crystal	symmetry	system	functional	result	lab value
K2NaVOF5	I4mm	-	harmonic phonons (r2SCAN+U, with PBEsol+U's Born charges)	lowest optical phonon at Γ (negative if imaginary) by r2SCAN+U 23 cm⁻¹; highest phonon at Γ without the LO shift by r2SCAN+U 938 cm⁻¹; lowest phonon among the waves that double the cell (negative if imaginary) by r2SCAN+U 31 cm⁻¹; most imaginary phonon (negative, or 0 if there is none) by r2SCAN+U 0 cm⁻¹; top of the phonon spectrum by r2SCAN+U 983 cm⁻¹; mean phonon frequency by r2SCAN+U 256 cm⁻¹	-
Ca6MnSc(BO3)6	P-1	-	harmonic phonons (r2SCAN+U, with PBEsol+U's Born charges)	lowest optical phonon at Γ (negative if imaginary) by r2SCAN+U 64 cm⁻¹; highest phonon at Γ without the LO shift by r2SCAN+U 1353 cm⁻¹; lowest phonon among the waves that double the cell (negative if imaginary) by r2SCAN+U 55 cm⁻¹; most imaginary phonon (negative, or 0 if there is none) by r2SCAN+U 0 cm⁻¹; top of the phonon spectrum by r2SCAN+U 1389 cm⁻¹; mean phonon frequency by r2SCAN+U 490 cm⁻¹	-
HfV₂O₆	No. 12	-	harmonic phonons (r2SCAN+U, with PBEsol+U's Born charges)	lowest optical phonon at Γ (negative if imaginary) by r2SCAN+U 97 cm⁻¹; mean phonon frequency by r2SCAN+U 393 cm⁻¹; zero-point energy by r2SCAN+U 73.1 meV per atom; top of the phonon spectrum by r2SCAN+U 1043 cm⁻¹; mean force constant of O by r2SCAN+U 236 N/m; mean frequency of O's phonons by r2SCAN+U 440 cm⁻¹	-
CCTO (CaCu₃Ti₄O₁₂)	-	element: Cu	harmonic phonons (r2SCAN+U, with PBEsol+U's Born charges)	lowest optical phonon at Γ (negative if imaginary) by r2SCAN+U 109 cm⁻¹; highest phonon at Γ without the LO shift by r2SCAN+U 738 cm⁻¹; lowest phonon among the waves that double the cell (negative if imaginary) by r2SCAN+U 111 cm⁻¹; most imaginary phonon (negative, or 0 if there is none) by r2SCAN+U 0 cm⁻¹; top of the phonon spectrum by r2SCAN+U 769 cm⁻¹; mean phonon frequency by r2SCAN+U 360 cm⁻¹	highest zone-centre phonon 763.6 cm⁻¹ (powder, Raman scattering)
SrNi2(AsO4)2	R-3	-	harmonic phonons (r2SCAN+U, with PBEsol+U's Born charges)	lowest optical phonon at Γ (negative if imaginary) by r2SCAN+U 66 cm⁻¹; highest phonon at Γ without the LO shift by r2SCAN+U 911 cm⁻¹; lowest phonon among the waves that double the cell (negative if imaginary) by r2SCAN+U 54 cm⁻¹; most imaginary phonon (negative, or 0 if there is none) by r2SCAN+U 0 cm⁻¹; top of the phonon spectrum by r2SCAN+U 924 cm⁻¹; mean phonon frequency by r2SCAN+U 378 cm⁻¹	-
Ti2VO5	C2/c	-	harmonic phonons (r2SCAN+U, with PBEsol+U's Born charges)	lowest optical phonon at Γ (negative if imaginary) by r2SCAN+U 154 cm⁻¹; mean phonon frequency by r2SCAN+U 379.7 cm⁻¹; zero-point energy by r2SCAN+U 70.6 meV per atom; highest phonon by r2SCAN+U 788 cm⁻¹	-
CaV₃O₈	No. 12	-	harmonic phonons (r2SCAN+U, with PBEsol+U's Born charges)	lowest optical phonon at Γ (negative if imaginary) by r2SCAN+U 88 cm⁻¹; highest phonon at Γ without the LO shift by r2SCAN+U 975 cm⁻¹; lowest phonon among the waves that double the cell (negative if imaginary) by r2SCAN+U -32 cm⁻¹; most imaginary phonon (negative, or 0 if there is none) by r2SCAN+U -32 cm⁻¹; top of the phonon spectrum by r2SCAN+U 1009 cm⁻¹	-